compound  symmetry  system  functional  remark  result  measured
hcp cobalt  P63/mmc  -  WC  -  average DOS within approximately ±0.2 eV of the Fermi level 0.848 states/eV per atom; spin polarization near EF -60.85 %; maximum local spin moment 1.609 μ_B  ordered moment 1.71 μB (powder, for Co)
Co5Ir  P4/mmm  -0.5% biaxial strain in the (001) plane  OFR2  -  average DOS within approximately ±0.2 eV of the Fermi level 1.231 states/eV per atom; spin polarization near EF -44.29 %; maximum local spin moment 1.742 μ_B  -
Mn7Ru  I4/mmm  on the lattice of V7Ru  LDA (VWN)  -  average DOS within approximately ±0.2 eV of the Fermi level 2.224 states/eV per atom; spin polarization near EF 64.70 %; maximum local spin moment 2.009 μ_B  -
Pd3Se  Cmcm  -  AM05  -  average DOS within approximately ±0.2 eV of the Fermi level 0.439 states/eV per atom  -
In6Rh2Pt  P-3m1  on the lattice of Mg6Rh2Pt  DFT (LDA)  -  average DOS within approximately ±0.2 eV of the Fermi level 0.391 states/eV per atom  -
WP  P63/mmc  -  MS2  -  average DOS within approximately ±0.2 eV of the Fermi level 0.788 states/eV per atom  -
TiRhCoGa  F-43m  -  DFT (LDA)  not the ground state  average DOS within approximately ±0.2 eV of the Fermi level 0.847 states/eV per atom; average Fermi velocity 2.322 10⁵ m/s; spin polarization near EF 17.75 %; maximum local spin moment 0.421 μ_B  -
Ru5Mo3  P4/mmm  -  MS-B86bl  doubtful  average DOS within approximately ±0.2 eV of the Fermi level 0.919 states/eV per atom  -
Ag7Cu  R-3m  -3% biaxial strain in the (0001) plane  N12  -  average DOS within approximately ±0.2 eV of the Fermi level 0.260 states/eV per atom  -
body-centered cubic vanadium  -  -2% biaxial strain in the (111) plane  DFT-HSE06  -  average DOS within approximately ±0.2 eV of the Fermi level 1.333 states/eV per atom; average Fermi velocity 4.919 10⁵ m/s; strain energy -1.098 meV per atom; average in-plane stress (tensile positive) 1.241 GPa  -
SrPt2PbGe  P4/nmm  -  HSE12s+SOC  -  average DOS within approximately ±0.2 eV of the Fermi level 0.387 states/eV per atom  -
anti-CdI2-type dititanium oxide  -  +6.75% shear strain between [0001] and [1-100]  DFT-r2SCAN  -  average DOS within approximately ±0.2 eV of the Fermi level 0.342 states/eV per atom; average Fermi velocity 4.110 10⁵ m/s; strain energy 19.35 meV per atom; τ 7.186 GPa  -